First-principles data

Formula, Symmetry, Case, Functional, Remark, Result, measured
AlBNP, "P3m1, trigonal", "(11-20) face, 7.9 Å film", r²SCAN, -, electron affinity 3.25 eV, -
BiO8V2Y, "I-4m2, tetragonal", "point defect H_O (site 2 of 2), 12.5% H", M06-2X, -, calculated largest energy gap near the Fermi level 6.754 eV; calculated HOMO-LUMO gap 6.754 eV; net μ_spin per cell 1 Bohr magnetons; maximum atom-resolved spin moment 0.978 Bohr magnetons, "undoped Bi0.5Y0.5VO4 (alloy, I41/amd): band gap = 2.7 eV (diffuse reflectance onset)"
Nb2Co2In, P4/mbm, "(101) surface, 8.4 Å film", HSE, -, calculated VBM–CBM gap 0.00 eV, -
TaTi, "P4/mmm, tetragonal", "(101) face, 10.3 Å film", WC, -, average DOS within approximately ±0.2 eV of the Fermi level 1.602 states/eV per atom, -
Ba5BiGe2, "Fmmm, orthorhombic", "point defect As_Ge, 1 in 8", GGA-PBEsol, doubtful: it relaxed to a cell whose proportions differ from the given one's by over 8%, substitutional energy -1.14 eV, -
α-V2O5, Pmmn, -, HISS, doubtful: it relaxed to a cell whose proportions differ from the given one's by over 8%, calculated largest energy gap near the Fermi level 4.545 eV; calculated HOMO-LUMO gap 4.545 eV, "optical gap = 2.38 eV (orthorhombic layered (Pmmn), optical reflectance)"
Fe8Sn, "I4/mmm, tetragonal", "(100) face, 11.3 Å film", r²SCAN, -, net spin moment 2.47 μB per atom, -
P4Ta3Ti, "C2, monoclinic", -, PET-OMat-S (machine-learned potential), -, mean atomic volume 15.8 Å^3/atom, -